Relaxed structures from a DFT study of Pd on B's site in BN (F-43m)

They can include metastable forms and reference structures, such as a clean host or a free molecule. Learned potentials proposed many of the starting structures, and made any amorphous part.

A periodic cell (B139N140Pd, charge -3), relaxed in r2SCAN:
280
Lattice="0 -10.829 -7.2194 10.829 7.2194 0 7.2194 0 10.829" pbc="T T T"
N 2.768 -8.066 -6.309
N 1.132 -9.698 -6.088
N 9.697 -4.741 -6.089
B 3.618 -9.015 -5.399
B 1.82 -7.211 -5.406
B 5.416 -7.221 -5.406
B 7.212 -5.426 -5.401
B 9.015 -3.646 -5.406
B 10.867 -1.793 -5.406
N 2.763 -9.918 -4.451
N 0.911 -8.061 -4.456
N 4.524 -8.117 -4.498
N 2.722 -6.305 -4.508
N 6.309 -6.326 -4.499
N 4.522 -4.512 -4.515
N 8.066 -4.52 -4.455
N 6.319 -2.707 -4.515
N 9.927 -2.707 -4.499
B 1.814 -9.009 -3.601
B 3.615 -7.214 -3.605
B 7.215 -7.226 -3.598
B 1.814 -5.413 -3.612
B 5.416 -5.416 -3.605
B 9.011 -5.427 -3.597
B 3.621 -3.614 -3.616
B 7.206 -3.618 -3.596
B 10.825 -3.608 -3.619
B 9.034 -1.812 -3.618
B 10.838 0.021 -3.595
N 2.712 -8.107 -2.695
N 6.317 -8.125 -2.697
N 4.515 -6.314 -2.705
N 8.114 -6.328 -2.691
N 2.721 -4.52 -2.716
N 6.305 -4.511 -2.694
N 9.92 -4.516 -2.699
N 4.529 -2.715 -2.718
N 8.118 -2.705 -2.701
N 11.727 -2.7 -2.706
N 6.322 -0.905 -2.712
N 9.924 -0.894 -2.702
N 8.121 0.9 -2.71
N 11.733 0.923 -2.693
B 3.607 -9.015 -1.803
B 5.413 -7.215 -1.804
B 3.614 -5.414 -1.806
B 7.215 -5.412 -1.805
B 10.824 -5.416 -1.805
B 1.818 -3.616 -1.816
B 5.414 -3.614 -1.803
B 9.022 -3.611 -1.809
B 12.625 -3.604 -1.815
B 3.622 -1.819 -1.817
B 7.221 -1.806 -1.807
B 10.827 -1.799 -1.812
B 5.414 -0.005 -1.807
B 9.024 0.002 -1.806
B 12.634 0.013 -1.803
B 7.221 1.803 -1.804
B 10.831 1.818 -1.8
N 1.13 -1.133 -1.131
N 4.503 -8.108 -0.911
N 8.122 -8.124 -0.9
N 2.704 -6.307 -0.902
N 6.318 -6.304 -0.914
N 9.924 -6.321 -0.897
N 4.525 -4.524 -0.901
N 8.121 -4.51 -0.9
N 11.727 -4.512 -0.903
N 2.765 -2.763 -0.911
N 6.319 -2.708 -0.901
N 9.925 -2.704 -0.902
N 13.517 -2.702 -0.919
N 4.52 -0.909 -0.906
N 8.12 -0.901 -0.899
N 11.724 -0.893 -0.905
N 6.316 0.898 -0.902
N 9.922 0.906 -0.9
N 8.115 2.699 -0.902
N 11.733 2.71 -0.902
N 9.926 4.498 -0.9
B 5.403 -9.011 -0.007
B 3.603 -7.208 -0.004
B 7.211 -7.206 -0.014
B 5.416 -5.415 -0.004
B 9.023 -5.417 0.002
B 12.632 -5.413 0.001
B 3.624 -3.623 -0.009
B 7.219 -3.61 0
B 10.828 -3.608 -0.004
B 14.42 -3.598 -0.018
B 1.813 -1.813 -0.036
B 5.411 -1.807 -0.001
B 9.024 -1.804 -0.002
B 12.626 -1.796 -0.01
B 3.6 -0.004 0.001
B 7.216 -0.001 0.002
B 10.824 0.007 -0.002
B 5.404 1.796 0.006
B 9.019 1.809 0.003
B 12.63 1.817 -0.001
B 7.201 3.591 0.011
B 10.826 3.622 0.002
B 9.013 5.404 0.037
N 6.308 -8.064 0.846
N 15.282 -2.697 0.843
N 4.501 -6.3 0.894
N 8.124 -6.311 0.899
N 11.729 -6.319 0.901
N 2.705 -4.51 0.903
N 6.319 -4.51 0.902
N 9.928 -4.509 0.901
N 13.528 -4.511 0.896
N 4.518 -2.711 0.905
N 8.123 -2.706 0.904
N 11.727 -2.702 0.897
N 2.72 -0.902 0.902
N 6.317 -0.904 0.905
N 9.923 -0.901 0.903
N 13.518 -0.888 0.89
N 4.513 0.898 0.91
N 8.117 0.899 0.907
N 11.722 0.909 0.9
N 6.3 2.688 0.908
N 9.917 2.702 0.909
N 8.063 4.453 0.913
N 11.725 4.501 0.902
B 7.184 -9.016 1.796
B 5.402 -7.207 1.791
B 9.017 -7.228 1.814
B 7.218 -5.418 1.803
B 10.831 -5.416 1.805
B 5.412 -3.608 1.804
B 9.025 -3.612 1.804
B 12.638 -3.606 1.8
B 16.233 -3.573 1.794
B 3.602 -1.795 1.797
B 7.217 -1.806 1.806
B 10.83 -1.803 1.802
B 14.428 -1.789 1.789
B 1.813 0.037 1.816
B 5.408 -0.002 1.81
B 9.021 0.001 1.807
B 12.625 0.012 1.798
B 7.21 1.797 1.813
B 10.821 1.812 1.806
B 14.428 1.815 1.8
B 9.008 3.599 1.821
B 12.618 3.62 1.796
B 10.789 5.406 1.816
N 6.088 -9.698 2.477
N 8.121 -8.109 2.708
N 6.313 -6.309 2.701
N 9.935 -6.312 2.704
N 4.507 -4.507 2.705
N 8.124 -4.512 2.705
N 11.735 -4.51 2.703
N 15.327 -4.509 2.707
N 6.32 -2.709 2.708
N 9.928 -2.707 2.704
N 13.531 -2.701 2.697
N 4.518 -0.905 2.716
N 8.122 -0.906 2.709
N 11.728 -0.898 2.703
N 15.283 -0.841 2.694
N 6.315 0.895 2.717
N 9.922 0.899 2.711
N 13.515 0.922 2.704
N 8.11 2.689 2.722
N 11.721 2.707 2.713
N 13.53 4.516 2.706
N 11.726 6.32 2.723
N 9.913 4.454 2.768
B 9.036 -9.016 3.647
B 7.221 -7.229 3.606
B 10.85 -7.204 3.619
B 5.412 -5.415 3.604
B 9.03 -5.421 3.607
B 12.648 -5.41 3.611
B 7.221 -3.613 3.609
B 10.836 -3.612 3.605
B 14.451 -3.607 3.606
B 5.414 -1.805 3.611
B 9.027 -1.808 3.61
B 12.641 -1.803 3.601
B 16.235 -1.793 3.57
B 3.625 0.009 3.631
B 7.217 -0.005 3.617
B 10.829 0 3.61
B 14.423 0.021 3.595
B 5.416 1.804 3.622
B 9.018 1.796 3.621
B 12.623 1.815 3.605
B 10.814 3.594 3.631
B 14.43 3.616 3.605
B 12.621 5.425 3.606
N 8.129 -6.316 4.508
N 11.752 -6.303 4.513
N 6.317 -4.513 4.507
N 9.936 -4.514 4.505
N 13.539 -4.511 4.513
N 4.51 -2.708 4.51
N 8.127 -2.712 4.508
N 11.738 -2.709 4.502
N 15.33 -2.708 4.505
N 6.319 -0.907 4.516
N 9.931 -0.907 4.509
N 13.536 -0.896 4.502
N 17.149 -0.887 4.507
N 4.527 0.903 4.533
N 8.12 0.893 4.519
N 11.73 0.902 4.511
N 15.337 0.913 4.509
N 9.924 2.687 4.532
N 13.532 2.71 4.513
N 11.728 4.508 4.522
N 13.537 6.317 4.519
B 7.225 -5.424 5.406
B 10.842 -5.413 5.414
B 5.416 -3.608 5.412
B 9.033 -3.619 5.407
B 12.646 -3.611 5.41
B 7.223 -1.81 5.419
B 10.841 -1.811 5.406
B 14.449 -1.813 5.398
B 5.419 0.002 5.428
B 9.026 -0.009 5.422
B 12.643 -0.004 5.404
B 16.254 -0.004 5.402
B 7.218 1.801 5.427
B 10.825 1.794 5.425
B 14.441 1.807 5.412
B 9.019 3.599 5.425
B 12.631 3.612 5.417
B 14.437 5.417 5.415
N 8.128 -4.529 6.297
N 6.318 -2.714 6.309
N 9.941 -2.719 6.298
N 8.128 -0.913 6.312
N 11.751 -0.906 6.296
N 15.345 -0.903 6.311
N 6.317 0.904 6.32
N 9.933 0.892 6.317
N 13.539 0.903 6.313
N 17.146 0.909 6.318
N 11.732 2.703 6.32
N 15.341 2.711 6.316
N 13.536 4.512 6.321
N 15.336 6.316 6.313
B 7.231 -3.628 7.2
B 9.04 -1.821 7.209
B 12.644 -1.81 7.208
B 7.222 -0.004 7.231
B 10.85 -0.015 7.204
B 14.445 -0.005 7.211
B 9.016 1.789 7.23
B 12.637 1.802 7.222
B 16.246 1.806 7.218
B 10.824 3.601 7.226
B 14.444 3.615 7.224
B 16.253 5.423 7.225
N 8.132 -2.766 8.062
N 6.32 -0.902 8.108
N 9.987 -0.916 8.064
N 8.121 0.896 8.111
N 11.742 0.9 8.117
N 9.926 2.701 8.125
N 13.54 2.707 8.122
N 17.145 2.704 8.117
N 15.343 4.515 8.124
B 7.256 -1.816 9.014
B 9.036 -0.04 9.016
B 10.825 1.792 9.035
B 12.635 3.608 9.027
B 16.252 3.616 9.034
B 14.445 5.424 9.033
N 9.943 0.897 9.93
N 11.738 2.708 9.926
N 13.533 4.507 9.925
Pd 7.219 0.001 10.827

A periodic cell (B139N140Pd, charge -2, atomic moments summing to 0.8 μB), relaxed in r2SCAN:
280
Lattice="0 -10.829 -7.2194 10.829 7.2194 0 7.2194 0 10.829" pbc="T T T"
N 2.751 -8.081 -6.308
N 1.092 -9.729 -6.09
N 9.735 -4.712 -6.087
B 3.621 -9.019 -5.399
B 1.814 -7.208 -5.404
B 5.416 -7.221 -5.409
B 7.21 -5.422 -5.4
B 9.005 -3.638 -5.387
B 10.855 -1.779 -5.386
N 2.756 -9.921 -4.459
N 0.906 -8.067 -4.461
N 4.522 -8.119 -4.502
N 2.719 -6.308 -4.51
N 6.31 -6.324 -4.502
N 4.52 -4.513 -4.517
N 8.072 -4.517 -4.461
N 6.319 -2.707 -4.516
N 9.925 -2.705 -4.495
B 1.812 -9.009 -3.598
B 3.613 -7.216 -3.607
B 7.217 -7.225 -3.601
B 1.812 -5.414 -3.613
B 5.415 -5.415 -3.607
B 9.012 -5.427 -3.594
B 3.62 -3.614 -3.618
B 7.205 -3.614 -3.596
B 10.825 -3.609 -3.612
B 9.028 -1.807 -3.611
B 10.833 0.022 -3.593
N 2.71 -8.11 -2.698
N 6.318 -8.124 -2.701
N 4.514 -6.316 -2.708
N 8.116 -6.326 -2.693
N 2.72 -4.522 -2.717
N 6.307 -4.51 -2.698
N 9.921 -4.516 -2.7
N 4.529 -2.715 -2.719
N 8.117 -2.705 -2.7
N 11.728 -2.7 -2.706
N 6.32 -0.904 -2.711
N 9.923 -0.894 -2.701
N 8.12 0.902 -2.708
N 11.731 0.921 -2.695
B 3.607 -9.017 -1.805
B 5.413 -7.214 -1.808
B 3.615 -5.415 -1.808
B 7.216 -5.411 -1.806
B 10.825 -5.417 -1.803
B 1.821 -3.621 -1.819
B 5.415 -3.614 -1.804
B 9.022 -3.61 -1.806
B 12.626 -3.606 -1.813
B 3.626 -1.821 -1.819
B 7.22 -1.805 -1.805
B 10.826 -1.8 -1.809
B 5.414 -0.004 -1.806
B 9.023 0.003 -1.804
B 12.633 0.012 -1.803
B 7.22 1.804 -1.804
B 10.83 1.817 -1.8
N 1.129 -1.137 -1.14
N 4.503 -8.109 -0.913
N 8.123 -8.123 -0.903
N 2.704 -6.308 -0.904
N 6.319 -6.304 -0.917
N 9.925 -6.321 -0.898
N 4.525 -4.524 -0.903
N 8.122 -4.51 -0.9
N 11.728 -4.512 -0.902
N 2.765 -2.763 -0.911
N 6.319 -2.708 -0.901
N 9.925 -2.705 -0.902
N 13.518 -2.702 -0.919
N 4.518 -0.909 -0.906
N 8.12 -0.901 -0.899
N 11.725 -0.894 -0.905
N 6.316 0.9 -0.902
N 9.922 0.907 -0.9
N 8.117 2.703 -0.901
N 11.733 2.711 -0.903
N 9.93 4.507 -0.898
B 5.402 -9.008 -0.014
B 3.603 -7.209 -0.005
B 7.213 -7.202 -0.019
B 5.417 -5.414 -0.006
B 9.024 -5.416 0.002
B 12.633 -5.414 0.002
B 3.626 -3.625 -0.008
B 7.219 -3.61 0
B 10.828 -3.608 -0.002
B 14.418 -3.6 -0.021
B 1.822 -1.825 -0.042
B 5.412 -1.807 0
B 9.023 -1.804 -0.001
B 12.626 -1.797 -0.009
B 3.601 -0.006 0.002
B 7.216 0 0.002
B 10.824 0.007 -0.002
B 5.407 1.797 0.004
B 9.021 1.808 0.003
B 12.631 1.815 -0.001
B 7.205 3.595 0.008
B 10.829 3.619 0.003
B 9.005 5.393 0.043
N 6.31 -8.062 0.842
N 15.283 -2.697 0.843
N 4.502 -6.301 0.893
N 8.124 -6.312 0.899
N 11.73 -6.319 0.902
N 2.706 -4.511 0.902
N 6.319 -4.511 0.902
N 9.928 -4.51 0.901
N 13.531 -4.511 0.898
N 4.518 -2.711 0.904
N 8.123 -2.707 0.903
N 11.729 -2.703 0.898
N 2.716 -0.902 0.901
N 6.317 -0.904 0.905
N 9.924 -0.9 0.902
N 13.518 -0.889 0.89
N 4.513 0.899 0.909
N 8.118 0.9 0.906
N 11.723 0.909 0.9
N 6.305 2.693 0.907
N 9.919 2.705 0.909
N 8.078 4.468 0.914
N 11.728 4.503 0.902
B 7.176 -8.997 1.77
B 5.4 -7.204 1.789
B 9.018 -7.228 1.811
B 7.219 -5.417 1.803
B 10.83 -5.416 1.804
B 5.413 -3.608 1.804
B 9.025 -3.611 1.804
B 12.637 -3.607 1.801
B 16.22 -3.562 1.769
B 3.604 -1.8 1.799
B 7.218 -1.806 1.806
B 10.83 -1.803 1.802
B 14.424 -1.786 1.788
B 1.823 0.028 1.835
B 5.41 -0.003 1.809
B 9.022 0 1.807
B 12.625 0.011 1.799
B 7.212 1.798 1.811
B 10.823 1.81 1.806
B 14.429 1.814 1.8
B 9.014 3.596 1.823
B 12.624 3.617 1.798
B 10.8 5.391 1.837
N 6.092 -9.692 2.468
N 8.118 -8.117 2.709
N 6.313 -6.311 2.7
N 9.932 -6.315 2.705
N 4.508 -4.508 2.705
N 8.124 -4.513 2.705
N 11.735 -4.511 2.703
N 15.339 -4.505 2.71
N 6.32 -2.709 2.708
N 9.928 -2.707 2.704
N 13.533 -2.701 2.698
N 4.517 -0.905 2.714
N 8.122 -0.905 2.708
N 11.729 -0.899 2.702
N 15.284 -0.842 2.695
N 6.315 0.897 2.714
N 9.923 0.9 2.71
N 13.516 0.922 2.704
N 8.113 2.692 2.719
N 11.723 2.707 2.712
N 13.532 4.514 2.707
N 11.729 6.317 2.726
N 9.918 4.459 2.764
B 7.217 -7.227 3.606
B 10.845 -7.208 3.616
B 5.412 -5.414 3.605
B 9.028 -5.42 3.606
B 12.644 -5.41 3.61
B 7.221 -3.613 3.608
B 10.835 -3.612 3.604
B 14.45 -3.605 3.607
B 5.414 -1.806 3.61
B 9.026 -1.808 3.609
B 12.64 -1.803 3.602
B 16.226 -1.782 3.564
B 3.626 0.005 3.629
B 7.218 -0.005 3.615
B 10.829 0 3.609
B 14.421 0.023 3.596
B 5.418 1.804 3.62
B 9.02 1.796 3.619
B 12.625 1.814 3.606
B 10.819 3.592 3.632
B 14.433 3.614 3.606
B 12.627 5.42 3.611
B 9.043 -9.005 3.651
N 8.127 -6.318 4.508
N 11.746 -6.308 4.512
N 6.317 -4.513 4.507
N 9.934 -4.516 4.504
N 13.539 -4.512 4.513
N 4.51 -2.708 4.51
N 8.126 -2.712 4.508
N 11.738 -2.709 4.502
N 15.334 -2.707 4.506
N 6.319 -0.907 4.513
N 9.931 -0.907 4.508
N 13.536 -0.897 4.503
N 17.146 -0.888 4.508
N 4.524 0.903 4.528
N 8.121 0.894 4.516
N 11.731 0.902 4.511
N 15.336 0.912 4.51
N 9.925 2.689 4.529
N 13.533 2.711 4.513
N 11.73 4.507 4.523
N 13.538 6.316 4.519
B 7.222 -5.423 5.405
B 10.839 -5.413 5.412
B 5.415 -3.609 5.412
B 9.031 -3.619 5.405
B 12.643 -3.61 5.41
B 7.223 -1.81 5.415
B 10.84 -1.811 5.404
B 14.447 -1.809 5.401
B 5.419 0.001 5.424
B 9.027 -0.008 5.418
B 12.643 -0.003 5.404
B 16.249 -0.001 5.404
B 7.219 1.801 5.421
B 10.827 1.795 5.423
B 14.44 1.808 5.413
B 9.022 3.6 5.423
B 12.633 3.611 5.418
B 14.438 5.415 5.415
N 8.126 -4.53 6.296
N 6.317 -2.713 6.308
N 9.941 -2.719 6.297
N 8.129 -0.912 6.311
N 11.75 -0.905 6.296
N 15.343 -0.902 6.313
N 6.317 0.905 6.317
N 9.933 0.893 6.315
N 13.539 0.904 6.314
N 17.144 0.909 6.318
N 11.732 2.704 6.321
N 15.341 2.711 6.317
N 13.537 4.512 6.321
N 15.337 6.316 6.312
B 7.228 -3.632 7.196
B 9.041 -1.823 7.202
B 12.644 -1.808 7.209
B 7.222 -0.003 7.224
B 10.852 -0.012 7.2
B 14.442 -0.002 7.214
B 9.019 1.792 7.225
B 12.636 1.803 7.222
B 16.244 1.807 7.219
B 10.826 3.602 7.224
B 14.443 3.614 7.224
B 16.251 5.421 7.222
N 8.131 -2.768 8.059
N 6.32 -0.902 8.107
N 9.987 -0.915 8.063
N 8.121 0.896 8.108
N 11.739 0.9 8.119
N 9.925 2.701 8.125
N 13.539 2.708 8.123
N 17.145 2.705 8.118
N 15.344 4.515 8.124
B 7.265 -1.834 8.988
B 9.05 -0.05 8.991
B 10.823 1.794 9.032
B 12.635 3.608 9.026
B 16.251 3.616 9.031
B 14.447 5.423 9.03
N 9.931 0.894 9.932
N 11.735 2.707 9.927
N 13.535 4.51 9.927
Pd 7.217 -0.001 10.814

A periodic cell (B139N140Pd, atomic moments summing to 2.5 μB), relaxed in r2SCAN with forces of up to 0.16 eV/Å left:
280
Lattice="0 -10.829 -7.2194 10.829 7.2194 0 7.2194 0 10.829" pbc="T T T"
N 2.754 -8.078 -6.31
N 1.102 -9.727 -6.117
N 9.727 -4.711 -6.118
B 3.63 -9.015 -5.401
B 1.819 -7.199 -5.405
B 5.416 -7.221 -5.41
B 7.2 -5.426 -5.402
B 8.976 -3.633 -5.367
B 10.853 -1.755 -5.367
N 2.751 -9.92 -4.465
N 0.909 -8.075 -4.468
N 4.522 -8.119 -4.503
N 2.717 -6.307 -4.509
N 6.31 -6.323 -4.503
N 4.518 -4.511 -4.514
N 8.079 -4.52 -4.468
N 6.318 -2.706 -4.513
N 9.928 -2.708 -4.507
B 1.815 -9.01 -3.589
B 3.613 -7.216 -3.606
B 7.217 -7.225 -3.601
B 1.809 -5.414 -3.611
B 5.412 -5.414 -3.605
B 9.012 -5.427 -3.587
B 3.618 -3.612 -3.615
B 7.202 -3.61 -3.591
B 10.826 -3.609 -3.606
B 9.023 -1.803 -3.607
B 10.83 0.023 -3.59
N 2.71 -8.112 -2.698
N 6.318 -8.124 -2.701
N 4.513 -6.316 -2.706
N 8.117 -6.324 -2.694
N 2.716 -4.519 -2.713
N 6.308 -4.51 -2.698
N 9.923 -4.515 -2.702
N 4.525 -2.712 -2.714
N 8.119 -2.705 -2.702
N 11.729 -2.703 -2.707
N 6.319 -0.903 -2.709
N 9.924 -0.897 -2.703
N 8.12 0.901 -2.708
N 11.731 0.917 -2.696
B 3.608 -9.02 -1.804
B 5.415 -7.215 -1.807
B 3.614 -5.417 -1.805
B 7.216 -5.41 -1.803
B 10.828 -5.417 -1.802
B 1.817 -3.629 -1.817
B 5.416 -3.613 -1.801
B 9.023 -3.608 -1.802
B 12.627 -3.609 -1.809
B 3.633 -1.817 -1.817
B 7.22 -1.803 -1.803
B 10.825 -1.801 -1.804
B 5.418 -0.002 -1.807
B 9.021 0.001 -1.802
B 12.632 0.009 -1.799
B 7.219 1.802 -1.806
B 10.827 1.811 -1.8
N 1.101 -1.102 -1.101
N 4.506 -8.113 -0.909
N 8.123 -8.123 -0.901
N 2.705 -6.311 -0.901
N 6.319 -6.308 -0.911
N 9.926 -6.319 -0.9
N 4.521 -4.521 -0.9
N 8.122 -4.51 -0.901
N 11.729 -4.512 -0.903
N 2.752 -2.751 -0.91
N 6.318 -2.707 -0.9
N 9.925 -2.705 -0.902
N 13.522 -2.704 -0.915
N 4.517 -0.907 -0.905
N 8.12 -0.901 -0.899
N 11.726 -0.897 -0.904
N 6.316 0.9 -0.902
N 9.923 0.905 -0.901
N 8.117 2.702 -0.902
N 11.732 2.71 -0.901
N 9.927 4.507 -0.9
B 5.403 -9.011 -0.019
B 3.604 -7.211 -0.002
B 7.219 -7.201 -0.017
B 5.419 -5.413 -0.003
B 9.026 -5.412 0.001
B 12.631 -5.415 -0.001
B 3.628 -3.627 0
B 7.221 -3.608 0.001
B 10.828 -3.608 -0.002
B 14.416 -3.607 -0.022
B 1.853 -1.853 -0.023
B 5.417 -1.807 0.002
B 9.023 -1.804 0.001
B 12.625 -1.8 -0.006
Pd 0 0 -0.001
B 3.614 -0.003 0.001
B 7.218 -0.001 0.002
B 10.824 0.003 0
B 5.41 1.798 0.001
B 9.02 1.803 0.002
B 12.631 1.808 0.002
B 7.198 3.588 0.003
B 10.826 3.608 0.003
B 8.974 5.366 0.024
N 6.31 -8.077 0.859
N 4.505 -6.304 0.898
N 8.125 -6.312 0.9
N 11.73 -6.318 0.901
N 2.706 -4.511 0.904
N 6.319 -4.511 0.903
N 9.928 -4.509 0.901
N 13.531 -4.512 0.898
N 4.517 -2.71 0.905
N 8.122 -2.707 0.903
N 11.729 -2.704 0.899
N 15.295 -2.699 0.857
N 2.712 -0.901 0.902
N 6.317 -0.904 0.905
N 9.925 -0.901 0.903
N 13.522 -0.893 0.894
N 4.512 0.899 0.907
N 8.118 0.9 0.905
N 11.725 0.907 0.902
N 6.304 2.693 0.905
N 9.92 2.705 0.907
N 8.076 4.466 0.911
N 11.726 4.509 0.902
B 7.196 -8.976 1.757
B 5.402 -7.197 1.793
B 9.027 -7.217 1.803
B 7.221 -5.412 1.803
B 10.83 -5.412 1.802
B 5.417 -3.609 1.807
B 9.025 -3.609 1.804
B 12.632 -3.608 1.8
B 16.195 -3.586 1.755
B 3.612 -1.806 1.808
B 7.22 -1.806 1.806
B 10.828 -1.804 1.803
B 14.416 -1.79 1.79
B 5.415 -0.004 1.809
B 9.023 -0.001 1.806
B 12.625 0.008 1.802
B 7.213 1.796 1.809
B 10.824 1.805 1.808
B 14.431 1.812 1.805
B 9.009 3.587 1.82
B 12.631 3.61 1.807
B 1.853 0.024 1.855
B 10.802 5.367 1.855
N 6.118 -9.729 2.508
N 8.121 -8.117 2.709
N 6.314 -6.312 2.703
N 9.932 -6.313 2.704
N 4.51 -4.51 2.707
N 8.124 -4.512 2.706
N 11.734 -4.511 2.703
N 15.335 -4.509 2.708
N 6.32 -2.709 2.709
N 9.928 -2.707 2.706
N 13.534 -2.703 2.701
N 4.516 -0.905 2.713
N 8.122 -0.904 2.709
N 11.73 -0.9 2.705
N 15.296 -0.856 2.698
N 6.316 0.897 2.713
N 9.924 0.9 2.71
N 13.521 0.916 2.707
N 8.114 2.693 2.717
N 11.726 2.707 2.712
N 13.534 4.513 2.708
N 11.728 6.319 2.714
N 9.917 4.467 2.754
B 9.074 -8.976 3.634
B 7.22 -7.216 3.607
B 10.852 -7.199 3.611
B 5.413 -5.411 3.608
B 9.028 -5.414 3.605
B 12.64 -5.41 3.608
B 7.221 -3.611 3.609
B 10.833 -3.61 3.604
B 14.437 -3.607 3.607
B 5.417 -1.808 3.611
B 9.026 -1.806 3.609
B 12.634 -1.802 3.605
B 16.196 -1.755 3.583
B 3.63 0.001 3.632
B 7.219 -0.005 3.613
B 10.829 0 3.609
B 14.419 0.024 3.605
B 5.42 1.803 3.618
B 9.022 1.796 3.618
B 12.627 1.811 3.61
B 10.824 3.59 3.633
B 14.437 3.61 3.61
B 12.633 5.414 3.614
N 8.126 -6.317 4.509
N 11.746 -6.305 4.512
N 6.317 -4.513 4.51
N 9.932 -4.513 4.507
N 13.539 -4.511 4.513
N 4.511 -2.709 4.511
N 8.125 -2.711 4.51
N 11.736 -2.708 4.506
N 15.338 -2.708 4.507
N 6.319 -0.906 4.515
N 9.929 -0.905 4.51
N 13.537 -0.898 4.506
N 17.148 -0.896 4.509
N 4.524 0.902 4.527
N 8.121 0.896 4.517
N 11.731 0.902 4.512
N 15.338 0.909 4.512
N 9.926 2.692 4.526
N 13.534 2.709 4.514
N 11.731 4.509 4.519
N 13.538 6.315 4.516
B 7.22 -5.419 5.408
B 10.838 -5.409 5.413
B 5.414 -3.61 5.412
B 9.029 -3.616 5.405
B 12.638 -3.608 5.412
B 7.221 -1.81 5.413
B 10.837 -1.808 5.405
B 14.439 -1.803 5.411
B 5.419 -0.002 5.421
B 9.027 -0.005 5.415
B 12.64 0 5.408
B 16.243 0.005 5.414
B 7.221 1.802 5.418
B 10.829 1.798 5.42
B 14.439 1.809 5.415
B 9.025 3.602 5.422
B 12.634 3.61 5.418
B 14.438 5.412 5.415
N 8.125 -4.525 6.303
N 6.317 -2.712 6.312
N 9.936 -2.716 6.303
N 8.127 -0.909 6.315
N 11.745 -0.903 6.302
N 15.342 -0.902 6.315
N 6.318 0.903 6.32
N 9.931 0.896 6.317
N 13.538 0.904 6.315
N 17.144 0.907 6.319
N 11.733 2.705 6.319
N 15.341 2.709 6.317
N 13.536 4.512 6.319
N 15.338 6.315 6.315
B 7.222 -3.632 7.197
B 9.039 -1.82 7.197
B 12.641 -1.805 7.212
B 7.222 -0.003 7.217
B 10.853 -0.005 7.2
B 14.439 0.001 7.218
B 9.027 1.801 7.219
B 12.638 1.805 7.22
B 16.241 1.805 7.219
B 10.83 3.608 7.22
B 14.439 3.61 7.22
B 16.243 5.412 7.216
N 8.13 -2.753 8.076
N 6.32 -0.902 8.116
N 9.973 -0.912 8.077
N 8.121 0.897 8.118
N 11.738 0.902 8.119
N 9.928 2.705 8.123
N 13.539 2.707 8.122
N 17.144 2.705 8.119
N 15.342 4.512 8.122
B 7.244 -1.855 8.975
B 9.074 -0.027 8.976
B 10.834 1.804 9.023
B 12.634 3.609 9.021
B 16.241 3.606 9.024
B 14.436 5.414 9.022
N 9.933 0.898 9.929
N 11.736 2.709 9.925
N 13.534 4.509 9.925
